Within r2SCAN, barium metaniobate (space group No. 55) is found to have a net magnetization of 0.0 μB/atom. Within r2SCAN, Ir3CrK2As4 (space group No. 21) is found to have a maximum local magnetic moment of 2.76 μB, a volume magnetization μ0M of 0.00 T, a magnitude of the spin polarization at the Fermi level of 0.0 % and an energy of the lowest non-ferromagnetic order relative to the ferromagnetic state of -8 meV per magnetic atom. The (001) surface of Os4Pd2P3 (space group I4/mmm) was studied in r2SCAN, where its surface energy γ equals 1.3 J m-2. AlSiTe3 (space group No. 162) was studied in r2SCAN+rVV10, where its formation energy equals -0.3 eV per atom. Cr5F14 (space group No. 83) was studied in PBE, where its maximum local magnetic moment equals 2.86 μB, its volume magnetization μ0M equals 0.00 T and its energy of the lowest non-ferromagnetic order relative to the ferromagnetic state equals -111 meV per magnetic atom. Os7Ir2Cu (space group P-6m2) was studied in PBE, where its bulk modulus B0 equals 343 GPa. Within r2SCAN, Eu2CaTe3 (space group No. 164) is found to have a density of 5.84 g/cm3, a signed distance to the hull of all other phases (positive above) of 5 meV/atom, a cohesion energy of 4.16 eV per atom and a DOS at EF of 0.11 per eV per atom. ZnLi2F4 (space group No. 227) was studied in r2SCAN, where its formation energy equals -2.9 eV per atom. LaTe (space group P63/mmc) was studied in r2SCAN, where its density equals 6.31 g/cm3, its signed distance to the hull of all other phases (positive above) equals 78 meV/atom, its cohesion energy equals 4.86 eV per atom and its DOS at EF equals 0.63 per eV per atom. In the lab, LaTe (cubic, Fm-3m) shows a density of 6.68 g/cm³ (theoretical density). Within DD-r2SCANH with spin-orbit coupling, Cs2P4O11 (space group C2) is found to have an offset of the lowest direct gap above the band gap computed with DD-r²SCANH of 0.00 eV. Within r2SCAN, AlBe2Co (space group No. 225) is found to have an atomic volume of 10 Å3/atom. Within r2SCAN, LiBAs2 (space group No. 6) (spin-unpolarized) is found to have a theoretical direct band gap of 1.39 eV. Within PBE, Mg6SiSb2Te (space group No. 65) is found to have an atomic volume of 28 Å3/atom. Bi3Zn4Rb (space group No. 166) was studied in PBE, where its atomic volume equals 31 Å3/atom. cubic zinc telluride was studied in r2SCAN+rVV10, where its shear modulus μ equals 25 GPa and its Young's modulus E equals 65 GPa. Experimentally, it has a shear modulus of 23.5 GPa and a Young's modulus of 61.1 GPa. Within r2SCAN+rVV10, gadolinium sesquisulfide (space group No. 122) is found to have an atomic volume of 22 Å3/atom. Measurements on Gd2S3 (Pnma) find a volume of 22.06 Å³/atom (293 K, diffraction). Within r2SCAN, SnGaSr (space group No. 194) is found to have a density of 5.38 g/cm3, a signed distance to the hull of all other phases (positive above) of -15 meV/atom, a cohesion energy of 3.27 eV per atom and a DOS at EF of 0.17 per eV per atom. AuK2Sb (space group No. 63) was studied in PBE, where its density equals 4.70 g/cm3, its signed distance to the hull of all other phases (positive above) equals -45 meV/atom and its cohesion energy equals 2.39 eV per atom. Within HSE06, orthorhombic strontium hydride is found to have a theoretical band gap of 4.2 eV. Within r2SCAN, MgBe2As2 (space group P-3m1) is found to have an atomic volume of 16 Å3/atom. Within PBE, NaIn (space group Fd-3m) is found to have a density of 4.41 g/cm3, a signed distance to the hull of all other phases (positive above) of -19 meV/atom, a cohesion energy of 1.85 eV per atom and a DOS at EF of 0.28 per eV per atom. In the lab, NaIn (Fd-3m) shows a density of 4.7 g/cm³ (B32). IrZrP (space group No. 216) was studied in r2SCAN, where its net magnetization equals 0.0 μB/atom. CdNa2O2 (space group No. 60) was studied in PBEsol, where its formation energy equals -1.2 eV per atom. Na3Co2AlO6 (space group C2/m) was studied in PBEsol, harmonic, where its lowest Γ-point optical phonon frequency (PBEsol, negative if imaginary) equals 196 cm^-1, its PBEsol maximum zone-center phonon frequency without the nonanalytic term equals 597 cm^-1, its PBEsol frequency of the softest cell-doubling mode (negative values denote imaginary modes) equals 96 cm^-1, its most negative phonon frequency (PBEsol, 0 if no imaginary modes) equals 0 cm^-1, its maximum lattice vibrational frequency at the PBEsol level equals 652 cm^-1 and its average phonon frequency (PBEsol) equals 390 cm^-1. Within r2SCAN, NaMgAlF6 (space group P-31c) is found to have a formation energy of -3.7 eV per atom. CuPbO3 (space group No. 9) was studied in r2SCAN, where its density equals 8.80 g/cm3, its cohesion energy equals 3.87 eV per atom and its DOS at EF equals 0.169 per eV per atom. Within r2SCAN+rVV10, Ru2CaO6 (space group No. 44) is found to have a net magnetization of 0.0 μB/atom. Within PBE, Pt5Al3 (space group Pbam) is found to have a formation energy of -0.9 eV per atom. In the lab, it shows a formation enthalpy of -704 kJ/mol (quoted from the de Boer and Pretorius compilations). Within r2SCAN, harmonic, Li3BeH5 (space group Fm-3m) is found to have a lowest optical phonon frequency ω_opt(Γ) in r2SCAN (< 0 if imaginary) of -53 cm^-1, a r2SCAN frequency of the highest-lying Γ phonon before the LO-TO correction of 1818 cm^-1, a lowest cell-doubling phonon frequency (r2SCAN, negative if imaginary) of 112 cm^-1, a wavenumber of the largest imaginary mode at the r²SCAN level (written as negative, 0 if absent) of -53 cm^-1 and a max. phonon freq. (r2SCAN) of 1870 cm^-1. CoHgCs2Cl6 (space group No. 139) was studied in r2SCAN+rVV10, where its atomic volume equals 27 Å3/atom. Within r2SCAN+rVV10, YCuTi2S6 (space group R-3) is found to have a density of 3.73 g/cm3, a signed distance to the hull of all other phases (positive above) of 74 meV/atom and a cohesion energy of 5.18 eV per atom. Within r2SCAN+rVV10, Fe2CuNaS4 (space group No. 8) is found to have an energy of the lowest non-ferromagnetic order relative to the ferromagnetic state of -441 meV per magnetic atom.